DFT results

orthorhombic C5H3I2N (Fmm2, no. 42) was studied in BEEF-vdW, where its formation energy equals 0.03 eV/atom. orthorhombic trifluoroiodomethane (Cmc21, no. 36) ((010)-plane biaxial strain: +0.75%) was studied in rev-vdW-DF2, where its calculated smallest direct gap equals 3.133 eV. Within LMBJ, tetragonal AlGaTe2 (I4/mcm, no. 140) is found to have an electron effective mass of 0.53 m_e. monoclinic AlLiCu4 (C2/m, no. 12) was studied in MVS, where its density of states within about 0.2 eV of the Fermi level equals 0.280 states/eV per atom. Within DFT (r2SCAN), Fe2Ni9Pb (P4/mmm) is found to have a magnetic moment of 0.96 μB/atom. Within hybrid DFT (HSE06), hexagonal cerium(III) oxide ((11-20)-plane biaxial strain: -4.5%) is found to have a magnetic moment of 0.40 μB/atom. orthorhombic hafnium diselenide (Pnma, no. 62) was studied in r2SCAN+D3(BJ), where its volume equals 20.4 Å³/atom. Ni3PdPt4Pb4 (I4mm) (+1.5% biaxial strain in the (100) plane) was studied in DFT (r2SCAN), where its strain normal to the (100) plane equals -2.384 %. Within DFT (LDA), hexagonal AlAu2Zr (P63/mmc, no. 194) ((0001)-plane biaxial strain: -0.8%) is found to have a volume of 17.6 Å³/atom. Within PET-OMat-S (machine-learned potential), monoclinic TaTiCr2N4 (Cm, no. 8) is found to have a lowest optical phonon at the zone centre (negative if imaginary) of 78.40 cm⁻¹. cubic IrV2 (Fd-3m, no. 227) was studied in RPA@PBEsol (remark: doubtful: it includes the strain energy of another functional's geometry), where its formation energy equals -0.28 eV/atom. monoclinic C26H16S2 (P21/c, no. 14) was studied in r2SCAN+D3(BJ), where its volume equals 10.1 Å³/atom. Experiment gives it a volume of 10.67 Å³/atom (293 K, diffraction). Within PET-OMAD-S (machine-learned potential), triclinic AlInAu2SSe3 (P1, no. 1) is found to have a volume of 24.1 Å³/atom. tetragonal Bi2Sr5OTe (P4/mmm, no. 123) (pressure: 3 GPa) was studied in DFT (r2SCAN), where its electron effective mass equals 0.23 m_e. L12 Rh3V ((001)-plane biaxial strain: -0.8%) was studied in PBEsol+SOC (remark: doubtful: the average over energy may be far from the value at the Fermi level itself, and can even change the other way), where its density of states within about 0.2 eV of the Fermi level equals 0.607 states/eV per atom. tetragonal ZnPt4Mn (P4/mmm, no. 123) was studied in DFT-PBEsol (remark: not the ground state), where its bulk modulus equals 219 GPa. triclinic C6H6AlIO2 (P-1, no. 2) (pressure: 2 GPa) was studied in HSE06+D3 (remark: doubtful), where its hole mass (harmonic mean over directions) equals 2.315 m_e. orthorhombic Pb2CaTe3 (Immm, no. 71) (in the CaSn2Te3 lattice) was studied in WC, where its electron effective mass equals 0.15 m_e. Within DFT-PBEsol, Ba3Sc2Cr2As2O5 (I4/mmm) (-2% biaxial strain in the (100) plane) is found to have a magnetic moment of 0.00 μB/atom. Within WC, monoclinic C4H14I2CoN2O6 (P21/c, no. 14) (remark: doubtful) is found to have a hole mass (harmonic mean over directions) of 4.751 m_e. Within MS-PBEl, orthorhombic Ni3Ti (Pmmn, no. 59) (pressure: 10 GPa) is found to have a volume of 11.0 Å³/atom. In the lab, Ni3Ti (P63/mmc) at ambient pressure shows a volume of 11.67 Å³/atom (diffraction). rhombohedral Sn7S6Se (R-3, no. 148) ((11-20)-plane biaxial strain: +2.25%) was studied in PET-MAD-S 1.6 (machine-learned potential), where its volume equals 26.1 Å³/atom. V5Ir (Cmmm) was studied in DFT-PBEsol, where its density of states within about 0.2 eV of the Fermi level equals 0.775 states/eV per atom. orthorhombic Sc2GeSe (Cmcm, no. 63) was studied in SOGGA11, where its calculated band gap equals 0.00 eV.